Calculated properties

Crystal & Symmetry & System & Method & Remark & Result & measured \\
\hline
ordered W0.75Mo0.25C & P-6m2 & - & DFT-PBEsol & - & bulk modulus B_0 400 GPa & - \\
ZnMn3C & Pm-3m & P_C center, 25% P & DFT-PBEsol & - & density of electronic states g(E) within roughly 0.4 eV on either side of the Fermi level 0.968 states/eV per atom; spin polarisation of the electronic states near the Fermi level -18.95 %; total magnetization of the cell 20.75 μ_B; largest on-site spin moment 1.729 μ_B & - \\
Ga2Se5 & C2/m & - & HSE06+D3(BJ) & - & hole effective mass (harmonic mean over directions) 0.349 m₀; Hill shear modulus 19.77 GPa; isotropic Young's modulus in the Voigt–Reuss–Hill (VRH) scheme 48.03 GPa; Poisson's ratio (Voigt–Reuss–Hill average) 0.215 & - \\
cubic antiperovskite SnBa3N & - & Ge_Sn center, 1 in 8 & r2SCAN+D3(BJ) & doubtful: it includes the strain energy of another functional's geometry & ΔE_sub 0.7 eV & - \\
NiSc7Cl12 & R-3 & neutral Sc_i center, 40-atom cell & DFT-r2SCAN & doubtful & total magnetization of the cell 3 μ_B & - \\
SnTiSe4 & P-3m1 & Al_Sn center, 1 in 6 & r2SCAN+D3(BJ) & - & ΔE_sub -0.7 eV & - \\
Au2Pd3Pt & P4/mmm & - & DFT (LDA) & - & density of electronic states g(E) within roughly 0.4 eV on either side of the Fermi level 1.155 states/eV per atom & - \\
AlNiScO4 & Imma & - & DFT-r2SCAN & not the ground state & largest on-site spin moment 1.666 μ_B & - \\
TiHf2Mg3N6 & C2/m & - & DFT-PBEsol & - & V/N 11 Å³/atom & - \\
GaBiO3 & Pnma & - & DFT-PBEsol & without LO-TO splitting & highest Γ-point phonon frequency 633 cm-1 & - \\
GaIn6P4As3 & P1 & neutral Ga_P center (site 1 of 4), 28-atom cell & DFT-r2SCAN & - & mean radial displacement of the defect's first coordination shell (positive outward) 0.062 angstrom; maximum host-atom displacement Δr_max 0.141 angstrom & - \\
Ni2CoFe2Mn(110) surface & P4/mmm & 5.2 Å film & SOGGA & - & computed band gap 0.0 eV & - \\
Y2O3 & R-3c & - & DFT-HSE06 & - & V/N 14 Å³/atom & Y2O3 (Ia-3): volume = 14.90 Å³/atom (295 K, diffraction) \\
GaIn3P3Sb(010) surface & Amm2 & 12.5 Å film & DFT-r2SCAN & - & surface energy 0.8 J/m² & - \\
AlGa3In4Sb8 & Cm & neutral In_Ga center (site 2 of 3), 32-atom cell, from the pure elements & DFT (LDA) & doubtful: it includes the strain energy of another functional's geometry & E_form -0.1 eV & - \\
GaFeCr2N & P4/mmm & - & r2SCAN+rVV10 & - & density of electronic states g(E) within roughly 0.4 eV on either side of the Fermi level 0.701 states/eV per atom; spin polarisation of the electronic states near the Fermi level -0.74 %; largest on-site spin moment 2.278 μ_B & - \\
Al5Cu5Ag2 & P3m1 & - & mTASK & - & density of electronic states g(E) within roughly 0.4 eV on either side of the Fermi level 0.270 states/eV per atom & - \\
Ta5Ru6Ni & Immm & - & SevenNet-l3i5 (machine-learned potential) & doubtful: it relaxed to a cell whose proportions differ from the given one's by over 8%; without LO-TO splitting & highest Γ-point phonon frequency 197 cm-1 & - \\
H2HgNCl & Pmma & neutral H_i center, 40-atom cell & PBEsol+D3(BJ) & - & total magnetization of the cell 1 μ_B; largest on-site spin moment 0.361 μ_B & - \\
VRb2As2 & Ibam & Bi_V center, 1 in 6 & r2SCAN+rVV10 & - & total magnetization of the cell 4 μ_B; largest on-site spin moment 1.380 μ_B & - \\
Cd4BeSSe4(11-20) surface & R3m & 8.2 Å film & DFT-HSE06 & - & surface energy 0.2 J/m² & - \\
Co8Mo & I4/mmm & - & PBEsol+DMFT & - & computed band gap 0.0 eV & - \\
HgCd2Se2Te(010) surface & Cm & 4.4 Å film & DFT-PBEsol & - & E_vac − E_CBM 3.8 eV & - \\
Ag4Au3(001) surface & C2/m & 12.5 Å film & HISS & doubtful: it includes the strain energy of another functional's geometry & surface energy 0.8 J/m² & - \\